With WC, we obtain for cadmium dolomite (MgCdC2O6) (remark: doubtful: it includes the strain energy of another functional's geometry) a ΔHf of -1.72 eV/atom.
With SevenNet-l3i5 (machine-learned potential), we obtain for anti-Ruddlesden–Popper Ba4As2O in I4/mmm, #139 (+2.4% biaxial strain in the (100) plane) an E(ε) − E(0) of 7.525 meV/atom and a mean in-plane normal stress in the tension-positive convention of 1.425 GPa.
Calculations on CoSb2 in Pa-3, #205 with r²SCAN yield a density of states within about 0.4 eV of the Fermi energy of 0.861 states/eV per atom.
Calculations on ordered MoSe1.5Te0.5 in P3m1, #156 (P3m1 order with 6% unlike pairs) with PBE+D3(BJ) yield a unit cell dimension a of 3.327 angstrom, a cell length c of 12.94 angstrom, a density of 7.449 g/cm3 and an average distance from each atom to its closest neighbor of 2.559 angstrom.
With r²SCAN, we obtain for V3InN4 in Pm-3m (remark: not the ground state; doubtful) a polycrystalline shear modulus in the Voigt-Reuss-Hill approximation of 109.9 GPa, a modulus of elasticity (Hill average) of 285.7 GPa, a c11 of 385.6 GPa, a c12 of 163.4 GPa, a c44 of 109.2 GPa and a Poisson's ratio (Hill) of 0.299.
With PBE, we obtain for MnCoC2O6 in R-3, #148 a volume per atom of 10.0 Å³ per atom.
Calculations on TaNbSe5 in Pm with LDA yield a density of states within about 0.2 eV of the Fermi energy of 0.614 states/eV per atom.
With PET-OMat-S (machine-learned potential), we obtain for ordered Hf0.5Zr0.5O2 in Pmmn, #59 (+0.8% biaxial strain in the (001) plane) a volume per atom of 11.5 Å³ per atom.
With PBE, we obtain for PbZrO3 in Amm2, #38 (+3.38% shear strain between [001] and [010]) an average distance from each atom to its closest neighbor of 2.109 angstrom, a shortest Pb–neighbor distance in the first coordination shell of 2.388 angstrom and a distance from Pb to its farthest first-shell neighbor of 2.711 angstrom.
Calculations on ZrWGe in Ima2, #46 with PET-OMAD-S (machine-learned potential) yield a ΔHf of -0.28 eV/atom.
With HSEsol, we obtain for cubic perovskite BaRuO3 (at 4 GPa) a largest local spin magnetic moment μ_spin of 1.088 μ_B.
Calculations on antimonselite (Sb2Se3) (+1% biaxial strain in the (100) plane) with PBE+D3(BJ) yield a directional harmonic mean hole mass ⟨1/mh*⟩⁻¹ of 0.442 m₀, an E(ε) − E(0) of 1.282 meV/atom and a mean in-plane normal stress in the tension-positive convention of 0.795 GPa.
With MACE-MPA-0 (machine-learned potential), we obtain for NaBiS2 in I4_1/amd, #141 a total energy with respect to the P4/mmm structure of -72.79 meV/atom.
Calculations on La2ScO2 in I4/mmm with PBEsol (remark: doubtful: a missing or small moment may come from starting with too little spin, or none) yield a density of states within about 0.2 eV of the Fermi energy of 1.782 states/eV per atom.
Calculations on alpha-quartz SiO2 in P3221 (+1.6% biaxial strain in the (0001) plane) with PET-OMat-S+D3(BJ) (machine-learned potential) yield a volume per atom of 13.0 Å³ per atom. Experimentally, unstrained SiO2 (P3221) has a volume of 12.55 Å³/atom (diffraction).
With PBE, we obtain for ordered Ta0.75Nb0.25Ru in Pmmm, #47 a calculated Eg of 0.00 eV.